compound & space group & system & method & calculated band gap [eV] & experimental value \\
\hline
trigonal palladium telluride PdTe₂ & P3̄m1, No. 164 & - & r2SCAN+D3(BJ) & 0.0 & band gap 0 eV (a metal, no gap) \\
cobalt selenide CoSe & - & free-standing 2D crystal & HSEsol & 0.0 & - \\
Hf2ZrScNb4 & Cmm2 & 2 + 2 superlattice & DFT-HSE06 & 0.0 & - \\
rhombohedral scandium indium selenide Sc₃InSe₆ & R3, No. 146 & - & DFT-HSE06 & 1.7 & - \\
Cr3Si-type AlNb₃ & - & - & OFR2 & 0.0 & band gap 0 eV (a metal, no gap) \\
CsKNb2N4 & F-43m & - & rMGGAC & 2.3 & - \\
orthorhombic lanthanum copper zinc silicide LaCuZn₂Si & Imm2, No. 44 & - & rev-vdW-DF2 & 0.0 & - \\
LaCuHgAu & Amm2 & 1 + 1 superlattice & DFT-PBEsol & 0.0 & - \\
trigonal potassium sodium copper telluride KNaCu₂Te₂ & P3̄m1, No. 164 & - & PBEsol+SOC & 0.5 & - \\
tetragonal Pt₃Rh₃Mg₄In₂ intermetallic & P4/mmm, No. 123 & 1/1 superlattice & HSE12 & 0.0 & - \\
tetragonal Mg₂LiY intermetallic & P4/mmm, No. 123 & 2/2 superlattice & DFT-PBEsol & 0.0 & - \\
rhombohedral tungsten boride WB₂ & R3̄m, No. 166 & - & DFT-HSE06 & 0.0 & WB2 (P63/mmc): band gap 0 eV (metallic, no gap) \\
TaNbPd2 & Pccm & 2 + 2 superlattice & DFT-HSE06 & 0.0 & - \\
hexagonal InSnCu₂ intermetallic & P6̄m2, No. 187 & 3/3 superlattice & DFT-HSE06 & 0.0 & - \\
CoRuCuAl2 & P4mm & 1 + 1 superlattice & DFT-HSE06 & 0.0 & - \\
orthorhombic cobalt palladium germanide CoPdGe₂ & Pmc2₁, No. 26 & 1/1 superlattice & HISS & 0.0 & - \\
InSb₂Se & - & free-standing 2D crystal & r2SCAN+D4 & 0.0 & - \\
monoclinic GeBiSe & C2/m, No. 12 & - & HSE06+D3(BJ) & 0.3 & - \\
3C-GeC & - & - & DFT (LDA) & 1.8 & - \\
trigonal NbHfSe₂Te₂ & P3m1, No. 156 & - & DFT-HSE06 & 0.0 & - \\
SiGeO4 & P2221 & 2 + 2 superlattice & r2SCANh & 6.2 & - \\
orthorhombic CoNiInBi intermetallic & Pmn2₁, No. 31 & - & DFT-HSE06 & 0.0 & - \\
hexagonal Mg₂LaSmCu₄ intermetallic & P6̄m2, No. 187 & 1/1 superlattice & DFT-HSE06 & 0.0 & - \\
AlSb & P63/mmc & - & sX-LDA & 0.0 & AlSb (F-43m): band gap 1.62 eV (300 K) \\